Within evGW0, WCaSr$_2$O$_6$ [P2$_1$/c] (single point on the r2SCAN geometry) is found to have a calculated E$_{gap}$ of 5.55 eV. Experimentally, it has a band gap of 3.6 eV (powder, diffuse reflectance). Within PBE0, Tl2CeP2S7 [P21/c] (on the r2SCAN+rVV10 structure) is found to have a calculated E$_{gap}$ of 3.82 eV. Within PBE+D3, half-Heusler BiPdLa is found to have a calculated E$_{gap}$ of 0.31 eV. Experiment gives it a band gap of 0.05 eV (polycrystal, Arrhenius slope of high-temperature resistivity). Within r²SCANh, CuHgSe$_2$O$_6$ [P2$_1$/c] is found to have a calculated E$_{gap}$ of 3.19 eV. ZnSb$_2$O$_6$ [P4$_2$/mnm] (single point on the r2SCAN geometry) was studied in G0W0@r²SCAN, where its calculated E$_{gap}$ equals 3.25 eV. Experimentally, it has a band gap of 3.35 eV (powder, UV-vis diffuse reflectance). Ga$_2$MgS$_4$ [C2/c] (single point on the r2SCAN geometry) was studied in G0W0@r²SCAN, where its calculated E$_{gap}$ equals 3.83 eV. Within MS2, B1 LiH is found to have a calculated E$_{gap}$ of 3.52 eV. Within r²SCAN0, dwornikite (NiSO$_4$·H$_2$O) is found to have a calculated E$_{gap}$ of 7.62 eV.